Calculated properties

Calculations on Al4Ga3InEu2Ba2 (I4mm, No. 107) with r2SCAN meta-GGA yield a density of states within about 0.4 eV of the Fermi energy of 0.883 states/eV per atom, a spin polarization around the Fermi energy of 75.25 %, an isotropic shear modulus μ (Hill approximation) of 23.67 GPa, a Young's modulus (Voigt–Reuss–Hill average) of 57.35 GPa, a C11 of 84.75 GPa and a C12 of 3.14 GPa.
With HSE06 hybrid DFT, we obtain for GaIn3 (Pm-3m, No. 221) (same cell size and shape as In3Sn) a computed band-gap energy of 0.00 eV.
Calculations on In5P2Sb3 (R3m) with r2SCAN meta-GGA (remark: doubtful) yield a mean κ_lat (T = 300 K) of 9.885 W/m·K, a phonon thermal conductivity along the c-axis at 300 K of 8.137 W/m·K and a κl,avg (300 K, no isotope scattering) of 9.930 W/m·K.
With HSE06+D3, we obtain for TeS2 (R-3m) (-3% biaxial strain in the (0001) plane) a computed lowest direct band-gap energy E_dir of 1.215 eV, a strain energy of 17.85 meV atom⁻¹ and an average in-plane stress (σxx + σyy)/2 (tensile > 0) of -4.056 GPa.
Calculations on ruthenium tetroxide (RuO4) (C2/c, No. 15) (3 GPa) with BEEF-vdW yield a min. optical phonon freq. at Γ (imag. as negative) of 56.69 cm-1.
With SG4, we obtain for FrK2F3 (P-3m1) (+2.4% uniaxial strain along [0001]) (remark: without LO-TO splitting) a highest optical phonon frequency at Γ of 262 cm-1.
Calculations on Ag2RbFrTe2 (P-3m1, No. 164) with AM05 yield a hole conductivity effective mass (directional harmonic mean) of 0.112 m₀, an isotropic shear modulus μ (Hill approximation) of 14.01 GPa, a Young's modulus (Voigt–Reuss–Hill average) of 35.23 GPa, a C11 of 62.25 GPa and a C12 of 26.87 GPa.
Calculations on AgZr4Hf (P4/mmm, No. 123) with r2SCAN meta-GGA yield a density of 8.169 g/cm3, an average nearest-neighbor distance ⟨dNN⟩ of 3.103 angstrom, a unit cell dimension a of 3.193 angstrom, a cell length c of 12.99 angstrom and an average distance from the Ag site to its 12 nearest neighbors of 3.084 angstrom.
Calculations on Rh2FeTa3 (P4/mmm, No. 123) with LAK yield a density of states within about 0.2 eV of the Fermi energy of 0.842 states/eV per atom.
Calculations on Cs4SiGeS6 (Cm, No. 8) (2 GPa) with HSE06 hybrid DFT yield a computed band-gap energy of 3.71 eV.
With PET-OMat-S (machine-learned potential), we obtain for RuLa2Ca (P4/mmm, No. 123) an atomic volume of 32.4 A^3/atom.
With r2SCAN+D3(BJ), we obtain for Mg2Cd4S3Se3 (P2/m) (remark: doubtful: it includes the strain energy of another functional's geometry) an E_f of -1.00 eV/atom.
With DFT (PBEsol), we obtain for InNaGeF6 (P312, No. 149) (remark: without LO-TO splitting) a highest optical phonon frequency at Γ of 563 cm-1.
Calculations on TiMo2S3Se3 (R3, No. 146) (same cell size and shape as Zr2TiS3Se3) with DFT-LDA yield a largest local magnetic moment (spin contribution) of 0.000 μB.
Calculations on CuAg (Amm2, No. 38) with DFT-LDA yield a computed band-gap energy of 0.00 eV.
With HSE06 hybrid DFT, we obtain for zinc-blende aluminum phosphide (F-43m, No. 216) (uniaxial strain ε = +2.4% along [111]) a computed band-gap energy of 2.27 eV. Experiment gives unstrained AlP (F-43m) a band gap of 2.45 eV (300 K, indirect absorption edge).
Calculations on Ni4Li2As3P (Amm2, No. 38) with DFT-LDA yield a density of states within about 0.4 eV of the Fermi energy of 0.548 states/eV per atom.
With r2SCAN meta-GGA, we obtain for TiPb2Se2S2 (Fmm2, No. 42) a density of 5.315 g/cm3, an average nearest-neighbor distance ⟨dNN⟩ of 2.485 angstrom, a unit cell dimension a of 8.850 angstrom, a b of 11.32 angstrom, a cell length c of 8.537 angstrom and an average distance from the Pb site to its 4 nearest neighbors of 2.943 angstrom.
With PET-MAD-S 1.6+D3(BJ) (machine-learned potential), we obtain for Zn3CaSeTe3 (R3m, No. 160) an atomic volume of 29.7 A^3/atom.
With r2SCAN meta-GGA, we obtain for GdTeSe2O (P4/nmm) a transverse elastic wave velocity in the polycrystal of 2.151 km/s and a ΘD (elastic) of 252.8 K.
Calculations on SnPd3Se5 (R3, No. 146) with DFT (PBEsol) (remark: without LO-TO splitting) yield a highest optical phonon frequency at Γ of 211 cm-1.
With r2SCAN meta-GGA, we obtain for Sr3BaCs4As2Sb2 (Fmm2, No. 42) a maximum zone-centre phonon frequency ω_max of the modelled cell of 149.2 cm-1 and an energy of mixing ΔE_mix (reference states: Cs2Sr2AsSb and Cs2Ba2AsSb, both in space group P4mm) of 4.084 meV atom⁻¹.
With DFT (PBEsol), we obtain for ZnO2 (Pa-3) (+1% biaxial strain in the (001) plane) (remark: without LO-TO splitting) a highest optical phonon frequency at Γ of 863 cm-1.
Calculations on MgZn4S5 (I-4) with r2SCAN meta-GGA yield an atomic volume of 20.2 A^3/atom.